Computed values

DFT (PBE) predicts that δ′-Ti2N [I41/amd, #141] (remark: doubtful: it includes the strain energy of another functional's geometry) has an E_form of -1.3 eV/atom. Experimentally, Ti2N (P42/mnm) has a formation enthalpy of -397.4 kJ/mol, or -1.373 eV/atom (handbook value quoted as experimental).
MACE-MPA-0 (machine-learned potential) gives a two-dimensional structure of BiSbI2Br4 an E_form of -0.8 eV/atom.
DFT (PBEsol) predicts that In3GaP2Sb2 [Fmm2, #42] has an E_form of -0.1 eV/atom.
SevenNet-l3i5 (machine-learned potential) predicts that YCo2Ni2B [C222, #21] has an E_form of -0.4 eV/atom.